First-principles data

We ran PBEsol on Ga2InAl2N5 (gallium indium aluminum nitride) (space group R3m, #160) and found that its mean atomic volume is 9.6 Å3/atom.
When Sc4GeO8 (space group C2/m, #12) is calculated with PBEsol (remark: doubtful), the directionally averaged hole effective mass (harmonic mean) is 6.356 m_e.
When Cd2STe (space group P3m1, #156) is calculated with Stillinger-Weber (force field), the C44 is 25.60 GPa, the ν_VRH is 0.272, the longitudinal sound velocity vl (polycrystalline) is 3.906 km s⁻¹, the polycrystalline shear wave velocity is 2.186 km s⁻¹ and the Debye temperature ΘD from the average sound velocity is 235.4 K.
We ran r2SCAN on hexagonal lanthana (+1.6% biaxial (0001) strain at constant perpendicular cell length) and found that its me* is 1.27 m_e.
We ran revPBE+D3(BJ) on CdZn3F8 (cadmium zinc fluoride) (space group C2/m, #12) and found that its formation energy is -2.14 eV atom⁻¹.
We ran revPBE on BaMgC2O6 (space group R-3m) (started as R32) and found that its calculated bandgap is 4.11 eV.
When B1 aluminum nitride (-4.5% isotropic strain within the (110) plane) is calculated with CHGNet 0.3.0 (machine-learned potential) (remark: without LO-TO splitting), the ω_max(Γ) is 588 cm^-1. Experimentally, AlN (F-43m) has a highest zone-centre phonon of 646 cm⁻¹ (film, infrared spectroscopic ellipsometry).
We ran LDA on Sc7AlN8 (scandium aluminum nitride) (space group Fmm2, #42) and found that its calculated Eg (direct) is 1.272 eV.
We ran r2SCAN on antiperovskite Gd3AlC (+1% biaxial (001) strain at constant perpendicular cell length) and found that its maximum local spin moment is 6.829 Bohr magnetons.
When Ce3ZrO8 (cerium zirconium oxide) (space group C2/m, #12) (under 5 GPa) is calculated with r2SCAN, the calculated Eg (direct) is 2.345 eV.
We ran PET-OMat-S (machine-learned potential) on the Nb-Mo-Al compound Nb3Mo3Al2 (space group R32, #155) (-1% isotropic strain within the (0001) plane) and found that its strain energy per atom is 2.631 meV per atom and its half-trace of the in-plane stress tensor (compression negative) is -2.613 GPa.
We ran r2SCAN on In3GaAs4 (space group R3m) (remark: doubtful: the gap is so narrow that the bands may be crossed or inverted) and found that its calculated bandgap is 0.03 eV. Experiment gives In0.75Ga0.25As (alloy, F-43m) a band gap of 0.57 eV (12 K, band-to-band photoluminescence peak).
When HfV3O8 (hafnium vanadium oxide) (space group Pmmm, #47) (+4.5% isotropic strain within the (001) plane) is calculated with MACE-MPA-0 (machine-learned potential), the strain energy per atom is 62.49 meV per atom and the half-trace of the in-plane stress tensor (compression negative) is 18.72 GPa.
When the Re-Al compound ReAl6 (space group Cmcm, #63) (+2.4% uniaxial deformation along [100], cell otherwise fixed) is calculated with PBEsol, the density of states within about 0.4 eV of the Fermi energy is 0.245 states/eV per atom.
When B3N2P (space group Imm2, #44) (-0.8% strain applied along the [100] axis) is calculated with BLYP+D3(BJ), the calculated bandgap is 1.09 eV.
When HfTaNbC3 (hafnium tantalum niobium carbide) (space group P3m1, #156) is calculated with rev-vdW-DF2, the mean atomic volume is 11.4 Å3/atom.
When the Ni-Fe compound NiFe (space group Pm-3m, #221) is calculated with PBEsol, the mean atomic volume is 11.1 Å3/atom. When NiFe (P4/mmm) is measured, the volume is 11.49 Å³/atom (diffraction).
When indium nitride (InN) (space group Fm-3m, #225) (keeping the YN lattice) is calculated with LDA, the calculated bandgap is 0.00 eV. In the lab, unstrained InN (P63mc) shows a band gap of 0.7 eV (approximate).
We ran HSE06@PBE on selenium (Se) (space group P3_121, #152) (-2.4% biaxial (0001) strain at constant perpendicular cell length) and found that its calculated Eg (direct) is 0.919 eV. Measurements on unstrained Se (P3221) find a smallest direct gap of 1.95 eV (at an unstated temperature).
We ran r2SCAN on HfZrSe4 (hafnium zirconium selenide) (space group P-4m2, #115) and found that its mean atomic volume is 23.9 Å3/atom.
We ran r2SCAN on Pb3GeSn2 (space group P3m1, #156) (under 4 GPa) and found that its change in cell volume is -8.374 %.
We ran PBEsol on rock salt zirconium carbide and found that its density of states at the Fermi level is 0.150 states/eV per atom and its average vF is 5.483 10⁵ m/s.
We ran PBE on WVSe4 (tungsten vanadium selenide) (space group Cmmm, #65) and found that its calculated density is 7.163 g/cm³, its mean nearest-neighbour distance is 2.482 Å, its lattice parameter a is 8.604 Å, its b-axis lattice constant is 8.756 Å, its lattice parameter c is 3.389 Å and its Se-site bond length averaged over the 3 nearest neighbours is 2.497 Å.
We ran SCAN on cubic Laves phase NaAu2 (under 2.5 GPa) and found that its calculated bandgap is 0.00 eV.